Formula	Symmetry	Case	Theory	Remark	Result	experiment
In3Al2P3As2	Imm2	+1% biaxial strain in the (001) plane	DFT-PBEsol	-	energy relative to the unstrained structure 1.401 meV/atom; average in-plane stress (σxx + σyy)/2 (tensile > 0) 0.916 GPa	-
FeRh₂In	#123	-	SevenNet-l3i5 (machine-learned potential)	doubtful: it relaxed to a cell whose proportions differ from the given one's by over 8%; without LO-TO splitting	highest optical phonon frequency at Γ 186 cm-1	-
α-PbO2-type titanium dioxide	-	-1% biaxial strain in the (001) plane	DFT-PBEsol	-	lowest zone-centre optic mode frequency (negative when imaginary) 149.3 cm-1; ⟨ε∞⟩ 7.479; long-wavelength index of refraction (isotropic average) 2.735	unstrained TiO2 (phase not stated): refractive index 2.7 (at 632 nm, 298 K); unstrained TiO2 (rutile, P42/mnm): electronic permittivity 7.37 (weighted mean over directions)
NaMg2AlS4	I-42m	+2.4% biaxial strain in the (100) plane	DFT-HSE06	-	calculated bandgap 4.3 eV	-
AgBiS2	P-4m2	-	DFT-r2SCAN	without LO-TO splitting	highest optical phonon frequency at Γ 234 cm-1	-
manganese telluride (MnTe)	#36	-	PBEsol+DMFT	-	highest long-lived on-site d-electron moment in the paramagnetic (PM) phase 4.755 μB; maximum equal-time d-shell moment 4.780 μB	-
MnGa₂In₆	#189	-	DFT (LDA)	-	DOS within ~0.2 eV of EF 0.568 states/eV per atom; maximum local spin moment 3.887 μB	-
Nb₅Ga	#10	+1.5% uniaxial strain along [100], other dimensions held	DFT-PBEsol	doubtful: it relaxed to a cell whose proportions differ from the given one's by over 8%	DOS within ~0.2 eV of EF 0.859 states/eV per atom; energy relative to the unstrained structure 2.759 meV/atom; uniaxial tensile stress (negative in compression) 3.463 GPa	-
LiCdPO₄	#82	-	DFT-PBEsol	-	calculated bandgap 3.3 eV	-
EuAg2Si2	I4/mmm	-	PBEsol+U	-	magnetic moment 1.4 μB/atom	-
MgLaYAl	F-43m	-	DFT-PBEsol	-	E_form -0.3 eV per atom	-
Li₂ZnGeSe₄	#121	-	DFT (LDA)	-	calculated bandgap 1.1 eV	Li2ZnGeSe4 (Pc): band gap 2.5 eV (powder, diffuse reflectance)
Nb2VRh	P4/mmm	-	rSCAN	-	DOS within ~0.2 eV of EF 0.846 states/eV per atom; mean Fermi velocity ⟨vF⟩ 3.027 10⁵ m/s	-
BaSrZn₂SiGa	#156	-	DFT-r2SCAN	-	orientation-averaged ρλ product 22.19 10⁻¹⁶ Ω m²; ρ0λ within the basal plane 15.82 10⁻¹⁶ Ω m²	-
NbWB	#63	-	PET-MAD-S 1.6 (machine-learned potential)	-	GH 156.9 GPa; E_VRH 386.7 GPa; isotropic Poisson ratio (VRH) 0.232; polycrystalline longitudinal sound velocity 6.048 km s⁻¹; aggregate shear-wave velocity VS 3.572 km s⁻¹; θD from elastic constants 501.8 K	-
BI3	P63/m	-	HSE06+D3	-	mean atomic volume 44 Å³ per atom	volume 38.96 Å³/atom (diffraction)
titanium orthosilicate (TiSiO₄)	#82	+3% biaxial strain in the (001) plane, other dimensions held	DFT (LDA)	-	energy relative to the unstrained structure 26.14 meV/atom; average in-plane stress (σxx + σyy)/2 (tensile > 0) 6.796 GPa	-
HfRuIrAl	#216	+1% uniaxial strain along [111]	DFT-r2SCAN	without LO-TO splitting	highest optical phonon frequency at Γ 287 cm-1	-
zinc-blende cadmium sulphide	-	-	DFT-HSE06	-	calculated bandgap 2.2 eV	band gap 2.4 eV (sphalerite)
ScInAu₂O₆	#10	-	DFT-PBEsol	-	θD from elastic constants 353.0 K	-
MoNi₃Zn₂	#123	-	DFT-r2SCAN	-	DOS within ~0.2 eV of EF 0.583 states/eV per atom; polarization-averaged intraband plasma energy 5.253 eV; in-plane Drude plasma frequency 5.409 eV; ωp ∥ c 4.926 eV; orientation-averaged ρλ product 10.01 10⁻¹⁶ Ω m²; ρ0λ within the basal plane 9.368 10⁻¹⁶ Ω m²	-
rock-salt MgSe	Fm-3m	-	DFT (LDA)	-	mean atomic volume 20 Å³ per atom	-
ZrOTe	#129	-	PET-MAD-S 1.6 (machine-learned potential)	-	mean atomic volume 20 Å³ per atom	-
ScHfRu₂	#71	-	vdW-DF2	-	DOS within ~0.4 eV of EF 0.573 states/eV per atom	-
SrMgOTe	#186	-	DFT-r2SCAN	-	density 4.283 g/cm^3; mean NN distance 2.270 angstrom; unit cell dimension a 4.251 angstrom; length of lattice vector c 12.66 angstrom; Mg-site bond distance averaged over the first neighbor shell 1.891 angstrom	-
In	R-3m	-	BEEF-vdW	-	DOS within ~0.2 eV of EF 0.518 states/eV per atom; polarization-averaged intraband plasma energy 9.751 eV; in-plane Drude plasma frequency 9.480 eV; ωp ∥ c 10.27 eV; orientation-averaged ρλ product 7.523 10⁻¹⁶ Ω m²; ρ0λ within the basal plane 7.905 10⁻¹⁶ Ω m²	In (I4/mmm): plasma energy 10.9 eV (unrestricted Drude plus two-Lorentz fit)
BaAu2SnO2Se2	C2	-	DFT-PBEsol	-	aggregate shear-wave velocity VS 0.887 km s⁻¹; θD from elastic constants 101.1 K	-
KBiZr₂O₆	#99	-	DFT-HSE06	-	E_form -2.6 eV per atom	-
Ti₃Pd	#223	-	HISS	-	mean atomic volume 16 Å³ per atom	-
K2AlH5	P4/mmm	-	G0W0+BSE	-	binding energy E_bind of the lowest momentum-direct exciton 0.855 eV; refractive index n at 589 nm with electron-hole interaction 1.734	-
SnPbSi₂Te₆	#149	-	DFT-r2SCAN	doubtful: it includes the strain energy of another functional's geometry	E_form -0.2 eV per atom	-
zinc metasilicate (ZnSiO₃)	#155	-	r2SCAN+rVV10	-	E_form -2.3 eV per atom	ZnSiO3 (phase not stated): formation enthalpy -1262 kJ/mol